Simulation summary

| compound | space group | case | method | remark | result | experimental value |
|---|---|---|---|---|---|---|
| La₂AlGaO₆ | #148 | - | GGA-PBE | doubtful | hole conductivity effective mass (directional harmonic mean) 1.681 m_e | - |
| silver chromium disulfide (112̄0) | #160 | 3.5 Å film | GGA-PBEsol | - | maximum spin magnetic moment on a single atom 2.807 μB | - |
| Na₂Au₂PbGe | #8 | - | GGA-PBE | - | bulk modulus K 42 GPa | - |
| palladium (111) | - | 6.7 Å film | r²SCAN | - | E_vac − EF 5.20 eV | work function 5.55 eV ((111) face) |
| SnSSe | #160 | neutral selenium on the tin site (Se_Sn) (site 2 of 2), 24-atom cell, from the pure elements | GGA-PBE | doubtful: it includes the strain energy of another functional's geometry | defect formation enthalpy ΔHf 1.70 eV | - |
| Ga₄SbP₃ | #215 | - | GGA-PBE | - | GaSb–GaP mixing energy (F4̄3m endmembers as reference) 62.51 meV atom⁻¹ | - |
| Sc₂AlN₃ (001) | #63 | 6.5 Å film | PET-OMat-S (machine-learned potential) | - | γ_surf 1.05 J/m² | - |
| ScAlN₂ (112̄0) | #160 | 11.5 Å film | r²SCAN | - | average nearest-neighbor distance 1.919 Å; film thickness measured between the outermost atomic centers 10.09 Å; minimum nearest-neighbour distance 1.812 Å | - |
| NbMo (010) | #65 | 11.5 Å film | GGA-PBE | - | E_vac − EF 4.48 eV | - |
| GaAlAsP | #24 | - | r²SCAN | - | volume per atom 21.6 Å³ per atom | - |
| cadmium(II) oxide | - | slab cut parallel to the (110) plane, about 8 Å thick, with Hg for the outermost Cd | GGA-PBE | - | calculated bandgap energy 0.00 eV | - |
| TiIrSi₂ (100) | #31 | 5.9 Å film | r²SCAN | - | E_vac − EF 4.71 eV | - |
| B2 iron rhodium (110) | - | 10.5 Å film | r²SCAN | - | E_vac − EF 4.83 eV | - |
| TiNbSi4 | F222 | (110) surface, 6.2 Å film | GGA-PBEsol | - | γ_surf 2.69 J/m² | - |
| In₄Ga₂Se₅S | #8 | - | DFT-LDA | doubtful: it includes the strain energy of another functional's geometry | E_form -0.52 eV atom⁻¹ | - |
| Ti₂InN MAX phase | - | substitutional zinc on the indium site (Zn_In), 1 in 8 | GGA-PBEsol | - | substitution energy E_sub 0.09 eV | - |